DFT results

crystal, symmetry, system, functional, remark, electron affinity [eV], experiment
InSe, R3m, "sheet, 3 layers", PBEsol+D3, -, 4.74, "InSe (layered, R3m): electron affinity = 4.45 eV (few layers)"
CuPt-ordered GaInAs2, -, "(11-20) surface plane, 8.3-Å-thick slab", optB88-vdW, -, 4.15, -
zinc-blende SiGe, F-43m, "(110) surface, 17.8 Å film, hydrogen-capped", PBE, -, 3.58, -
Zr2Pt2SeS7, -, two-dimensional (2D) nanosheet, PBEsol, doubtful, 5.30, -
trigonal PbCa2F6, "P-3m1, #164", "(10-10) surface plane, 10.3-Å-thick slab", PBEsol, -, 2.02, -
LiCuS, P42/mmc, "(101) surface, 6.4 Å film", PBEsol, -, 2.66, -
monoclinic BiSbN2F2, "C2/c, #15", "two-dimensional (2D) nanosheet, 1L", LDA, -, 5.05, -
In3Al2GaSe6, -, two-dimensional (2D) nanosheet, HSE06@PBE, doubtful, 4.23, -
rhombohedral Li3AgPCl, "R3m, #160", "(11-20) surface plane, 3.5-Å-thick slab", HSE06@PBE, -, 1.85, -
LiNbO3-type MgSiO3, -, "(11-20) surface plane, 9.8-Å-thick slab", HSE06, -, 2.68, -
rhombohedral TlBiTe2, "R-3m, #166", "(11-20) surface plane, 9.0-Å-thick slab", PBE, -, 3.78, -
beta-Si3N4, -, "(0001) surface plane, 4.4-Å-thick slab", LDA, -, 4.89, Si3N4 (amorphous): electron affinity = 2.1 eV
In2O3, C2/m, "(100) surface, 5.8 Å film", HSE06@PBE, -, 5.31, In2O3 (Ia-3): electron affinity = 4.45 eV
rhombohedral ScAlO3, "R3c, #161", "(11-20) surface plane, 7.7-Å-thick slab", PBE, -, 2.86, -
AgBiPCl, -, "S substituting for P in a sheet, under +1% of biaxial strain in its plane, 25% S", HSE06, doubtful, 3.82, -
rhombohedral Al2O3, "R-3, #148", "(11-20) surface plane, 7.2-Å-thick slab", PBEsol, -, 3.69, Al2O3 (phase not stated): electron affinity = 1.35 eV